Simulation summary

According to WC, 2H-YCuO2 has a theoretical energy band gap of 2.71 eV. Measurements on YCuO2 (phase not stated) find an optical gap of 3.5 eV. At the optB88-vdW level, C5 Mo4 Si1 W2 (P3m1) shows an electronic density of states near the Fermi level (within about 0.4 eV) of 0.350 states/eV per atom. At the LDA level, C6 Si5 W1 (P3m1) shows an electronic density of states near the Fermi level (within about 0.4 eV) of 0.184 states/eV per atom. At the HSE06 level, Ni2SiO4 (Fd-3m) (+1.6% biaxial strain in the (110) plane, other dimensions held) shows a minimum optical phonon frequency ω_min at the Γ point (imaginary modes negative) of 154.2 cm^-1. According to PBEsol, WCo (Pmma) (+1.5% biaxial strain in the (001) plane, other dimensions held) has an electronic density of states near the Fermi level (within about 0.2 eV) of 0.901 states/eV per atom, a mean Fermi velocity ⟨vF⟩ of 3.597 10⁵ m/s, an E_strained − E_unstrained of 12.33 meV/atom and a mean in-plane normal stress in the tension-positive convention of 10.12 GPa. According to PBEsol, Co1 Ta3 (P4/mmm) has a cell volume per atom of 15.8 Å^3/atom. According to rev-vdW-DF2, B1 Ca3 N3 (P4/mmm) has a theoretical energy band gap of 0.53 eV. At the PBEsol level, ordered CaCd0.5Zn0.5Te2 (I-4) shows a total (electronic + ionic) dielectric constant of 9.1. According to vdW-DF2, ordered RhCo2Al0.5Ga2.5 (I4/mmm) has a net magnetic moment μ of 0.08 μ_B/atom. At the PET-OMat-S (machine-learned potential) level, TiMoC (P31m) shows a minimum optical phonon frequency ω_min at the Γ point (imaginary modes negative) of 140.3 cm^-1. According to r²SCAN+rVV10, B2 F2 Pb1 S3 (P31m) (remark: doubtful) has an electron band mass of 0.94 m0. At the r²SCAN-L level, ordered Sn0.5Si0.5O2 (Cmmm) shows a cell volume per atom of 9.9 Å^3/atom. At the HSE06 level, Ni1 Ru1 Ti1 W1 (Pmmm) (remark: without LO-TO splitting) shows a maximum zone-center phonon frequency (no LO-TO splitting) of 302 cm^-1. According to HSE06, Ba2TiSnO6 (Fm-3m) has a minimum optical phonon frequency ω_min at the Γ point (imaginary modes negative) of 124.5 cm^-1. At the PBEsol level, Be4 Cd3 S6 Se1 (R3m) shows a hole conductivity effective mass (directional harmonic mean) of 0.624 m0, a Voigt–Reuss–Hill shear modulus of 31.81 GPa, an E_Hill of 83.18 GPa, an elastic constant C11 of 107.7 GPa and an elastic constant C12 of 44.22 GPa. According to LDA, ordered Zr2Sn0.5Ge0.5 (Imma) (remark: doubtful: it includes the strain energy of another functional's geometry) has a Zr2Ge–Zr2Sn mixing energy (P4/nmm endmembers as reference) of 27.04 meV/atom. At the MACE-MPA-0 (machine-learned potential) level, Au3 Hf1 (I4/mmm) shows an elastic constant C44 of 64.24 GPa, a Poisson's ratio from the Hill-averaged bulk and shear moduli of 0.399, an isotropic aggregate VP of 3.327 km/s, a polycrystalline shear wave velocity of 1.365 km/s and a Debye temperature from elastic constants of 174.6 K. According to r2SCAN, Be1 Mg1 S4 Zn2 (P3m1) has a theoretical energy band gap of 3.38 eV. At the PBEsol level, Al1 C2 Ti1 (P4/mmm) shows a formation enthalpy of -0.10 eV atom⁻¹. At the HSE06 level, ordered In0.8Ga0.2As0.8Sb0.2 (R3m) shows a formation enthalpy of -0.34 eV atom⁻¹. According to r2SCAN, In1 Ir2 Zr1 (I4/mmm) has a ρ of 14.35 g/cm³, an avg. NN distance rNN of 2.830 Å, an a-axis lattice constant of 4.328 Å, a unit-cell parameter c of 7.296 Å and a ⟨d⟩ from the Zr site to its 12 NNs of 2.907 Å. According to HSE03, Al1 Ir2 Zn1 (P4/mmm) has a cell volume per atom of 13.4 Å^3/atom. At the r2SCAN level, perovskite gadolinium scandium oxide (uniaxially strained by +1% along [100]) (remark: without LO-TO splitting) shows a maximum zone-center phonon frequency (no LO-TO splitting) of 658 cm^-1. Experimentally, unstrained GdScO3 (Pnma) has a highest zone-centre phonon of 669 cm⁻¹ (single crystal, polarized Raman scattering at room temperature). At the HSE06 level, B1 Cl1 N2 Sr2 (R-3m) shows a theoretical energy band gap of 3.44 eV.